Computed values

PET-MAD-S 1.6 (machine-learned potential) gives CdZn3Te2S2 in Amm2 a bulk elastic modulus of 54 GPa.
PBEsol predicts that intermetallic Cd2Zn in C2/m has a bulk elastic modulus of 56 GPa.
PET-OMat-S (machine-learned potential) gives Ti2TaSn in Cmcm a bulk elastic modulus of 131 GPa.
SevenNet-l3i5 (machine-learned potential) gives barium lithium gold oxide (Ba2LiAuO4) in P4/mmm a bulk elastic modulus of 70 GPa.
PET-OMAD-S (machine-learned potential) predicts that Ca3MgSe4 in Pm-3m has a bulk elastic modulus of 54 GPa.
PBEsol gives BaSi2 in P4332 a bulk elastic modulus of 59 GPa. As measured, BaSi2 (Pnma) has a bulk modulus of 27.94 GPa (powder, high-pressure X-ray diffraction).
PBEsol predicts that intermetallic Y4Ga2Al in R-3m has a bulk elastic modulus of 58 GPa.
MACE-MPA-0 (machine-learned potential) predicts that barium strontium palladium arsenide (BaSrPd2As2) in P-3m1 has a bulk elastic modulus of 62 GPa.
PBEsol predicts that In2SeBrCl3 in Fmm2 has a bulk elastic modulus of 16 GPa.
PET-MAD-S 1.6 (machine-learned potential) predicts that HfTi5C3N3 in P4mm has a bulk elastic modulus of 250 GPa.
PET-OMat-S (machine-learned potential) predicts that calcium lanthanum silicide (CaLaSi2) in Amm2 has a bulk elastic modulus of 60 GPa.
PET-OMAD-S (machine-learned potential) predicts that intermetallic MgRh2Al in P4/mmm has a bulk elastic modulus of 161 GPa.
PET-MAD-S 1.6 (machine-learned potential) predicts that FrTl2NbSe3S in Cm has a bulk elastic modulus of 19 GPa.
PBEsol gives intermetallic SrNiCuZn in R3m a bulk elastic modulus of 63 GPa.
MACE-MPA-0 (machine-learned potential) gives Cu4SiGeS4Te2 in Cm a bulk elastic modulus of 55 GPa.
SevenNet-l3i5 (machine-learned potential) gives intermetallic WPt5Al4 in P4/mmm a bulk elastic modulus of 181 GPa.